Cs3F6Ir (C2/m, no. 12) by r²SCAN -> lattice constant a 11.37 Å, lattice parameter b 6.500 Å, unit cell dimension c 6.988 Å
BiSe3Si (R-3, no. 148) by r2SCAN+D3(BJ) -> lattice constant a 6.794 Å, unit cell dimension c 20.50 Å
Ir2LaTa2 (I4/mmm, no. 139), substitutional nickel impurity at the iridium site, x_Ni = 10% by r²SCAN -> lattice constant a 4.455 Å, unit cell dimension c 10.62 Å, average bond length at the dopant site (5 nearest neighbors) 2.569 Å, atomic volume change ΔΩ/Ω0 -0.853 %
delafossite CuGaO2 (R-3m), Rh substituting for Cu, 7.69% Rh by r²SCAN -> lattice constant a 2.961 Å, unit cell dimension c 17.24 Å, average bond length at the dopant site (2 nearest neighbors) 2.022 Å, atomic volume change ΔΩ/Ω0 0.247 %
CoSiZr (Pnma, no. 62) by r²SCAN -> lattice constant a 6.454 Å, lattice parameter b 3.845 Å, unit cell dimension c 7.074 Å
rock salt InN, substitutional bromine impurity at the nitrogen site, 1/16 substitution by r²SCAN -> lattice constant a 4.772 Å, average bond length at the dopant site (6 nearest neighbors) 2.628 Å, atomic volume change ΔΩ/Ω0 7.266 %
Au3BaGa2 (P6/mmm, no. 191) by r²SCAN (remark: doubtful: the k-mesh, or the interpolation on it, may be too coarse) -> lattice constant a 6.182 Å, unit cell dimension c 3.945 Å, average nearest-neighbor distance around Ba (CN = 18) 3.634 Å
wurtzite InAs (P63mc) by r²SCAN -> lattice constant a 4.310 Å, unit cell dimension c 7.083 Å; vs measured: a = 4.274 Å (wurtzite)
AgBa2 (P31m, no. 157) by r²SCAN -> lattice constant a 9.134 Å, unit cell dimension c 5.275 Å
sulphotsumoite (Bi3STe2), substitutional zinc impurity at the bismuth site (next to 3 S), 1/18 substitution by r2SCAN+D3(BJ) -> lattice constant a 4.280 Å, unit cell dimension c 23.98 Å, average bond length at the dopant site (3 nearest neighbors) 2.330 Å, atomic volume change ΔΩ/Ω0 -1.233 %
Mn2Zn5 (C2/c, no. 15) by r²SCAN (remark: not the ground state) -> lattice constant a 11.98 Å, lattice parameter b 4.703 Å, unit cell dimension c 7.072 Å, mass per unit volume 7.300 g/cm3, mean NN distance 2.676 Å, interaxial angle β in the conventional cell 94.06 °
Ca3LaMg4 (P4/mmm, no. 123) by r²SCAN -> lattice constant a 3.958 Å, unit cell dimension c 16.07 Å
BeCd2Te3 (Cmc21) by HSE06 -> lattice constant a 13.21 Å, lattice parameter b 7.640 Å, unit cell dimension c 7.192 Å, mass per unit volume 5.641 g/cm3, mean NN distance 2.574 Å, average nearest-neighbor distance around Be (CN = 4) 2.457 Å
Au3NbZr4 (P4/mmm, no. 123), substitutional palladium impurity at the gold site (8-fold site), 1/12 substitution by r²SCAN -> lattice constant a 3.328 Å, unit cell dimension c 14.37 Å, average bond length at the dopant site (8 nearest neighbors) 2.951 Å, atomic volume change ΔΩ/Ω0 -0.345 %
Pt2Sn3 (P63/mmc), Cu substituting for Pt, 25% Cu by r²SCAN -> lattice constant a 4.380 Å, unit cell dimension c 12.88 Å, average bond length at the dopant site (8 nearest neighbors) 2.760 Å, atomic volume change ΔΩ/Ω0 -0.957 %
N4Nb3Zr (P-6m2, no. 187), substitutional boron impurity at the nitrogen site (next to 6 Nb), 1/16 substitution by r²SCAN -> lattice constant a 3.036 Å, unit cell dimension c 11.07 Å, average bond length at the dopant site (6 nearest neighbors) 2.231 Å, atomic volume change ΔΩ/Ω0 0.855 %
O4VZn2 (Imma, no. 74) by r²SCAN -> lattice constant a 5.915 Å, lattice parameter b 5.964 Å, unit cell dimension c 8.380 Å
A15 SiV3 (Pm-3n, no. 223), substitutional chromium impurity at the vanadium site, x_Cr = 8.33% by r²SCAN -> lattice constant a 4.659 Å, atomic volume change ΔΩ/Ω0 -1.184 %
V2NbTa2C5 (R-3m), Ge substituting for C (next to 3 Nb and 3 V), 1 in 20 by r²SCAN -> lattice constant a 3.129 Å, unit cell dimension c 37.53 Å, average bond length at the dopant site (6 nearest neighbors) 2.412 Å, atomic volume change ΔΩ/Ω0 2.868 %
HfP2S6 (Fdd2, no. 43), substitutional tellurium impurity at the phosphorus site, 1/8 substitution by r²SCAN -> lattice constant a 8.343 Å, lattice parameter b 12.39 Å, unit cell dimension c 21.46 Å, average bond length at the dopant site (4 nearest neighbors) 2.547 Å, atomic volume change ΔΩ/Ω0 10.36 %
GaNi9Sr2 (Cmmm, no. 65), substitutional aluminum impurity at the gallium site, 1/4 substitution by PBEsol -> lattice constant a 4.998 Å, lattice parameter b 8.680 Å, unit cell dimension c 7.798 Å, average bond length at the dopant site (8 nearest neighbors) 2.477 Å, atomic volume change ΔΩ/Ω0 0.061 %
BaLiO4P (Cc, no. 9), substitutional arsenic impurity at the phosphorus site, 1/6 substitution by HSE06 -> lattice constant a 5.171 Å, lattice parameter b 8.907 Å, unit cell dimension c 8.719 Å, average bond length at the dopant site (4 nearest neighbors) 1.678 Å, atomic volume change ΔΩ/Ω0 1.521 %
PbSnSSe (R-3m), Ge substituting for Sn, 1 in 8 by r²SCAN (remark: doubtful: the cells may differ in a second way, such as a distortion that only some of them made, so their differences needn't come from the stated change) -> lattice constant a 4.271 Å, unit cell dimension c 41.23 Å, atomic volume change ΔΩ/Ω0 0.620 %
B2CrTa2 (P4/mbm, no. 127) by r²SCAN -> lattice constant a 5.917 Å, unit cell dimension c 3.222 Å; vs measured: a = 5.905, c = 3.231 Å (powder, experimental cell quoted from ICSD 613557)
CoMoSi (F-43m, no. 216) by PBEsol -> lattice constant a 5.491 Å, mass per unit volume 7.342 g/cm3, mean NN distance 2.377 Å, smallest interatomic separation 2.377 Å
AgAuF5 (C2/c, no. 15) by r2SCAN+D3(BJ) -> lattice constant a 6.314 Å, lattice parameter b 7.306 Å, unit cell dimension c 7.976 Å
Ba3O12Ta4 (Im-3m, no. 229), substitutional antimony impurity at the tantalum site, 1/8 substitution by r²SCAN -> lattice constant a 8.183 Å, average bond length at the dopant site (6 nearest neighbors) 2.205 Å, atomic volume change ΔΩ/Ω0 3.469 %
Pt5S2Se6Te2 (Cm) by r2SCAN+D3(BJ) -> lattice constant a 32.49 Å, lattice parameter b 3.753 Å, unit cell dimension c 5.243 Å
Ag3As2FrRb2 (R-3m, no. 166), substitutional silicon impurity at the arsenic site, 1/8 substitution by r²SCAN -> lattice constant a 6.280 Å, average bond length at the dopant site (3 nearest neighbors) 2.505 Å, atomic volume change ΔΩ/Ω0 0.475 %
A15 IrMo3 by r²SCAN -> lattice constant a 4.974 Å; vs measured: a = 4.972 Å (Cr3Si type)
N6Zn (P1, no. 1), substitutional silver impurity at the zinc site, 1/4 substitution by HSE06 -> lattice constant a 6.268 Å, lattice parameter b 6.154 Å, unit cell dimension c 7.861 Å, average bond length at the dopant site (4 nearest neighbors) 2.202 Å, atomic volume change ΔΩ/Ω0 3.179 %
PbSc (Pnma, no. 62) by r²SCAN -> lattice constant a 8.046 Å, lattice parameter b 4.232 Å, unit cell dimension c 5.929 Å, mass per unit volume 8.296 g/cm3, mean NN distance 2.942 Å, average nearest-neighbor distance around Sc (CN = 5) 3.004 Å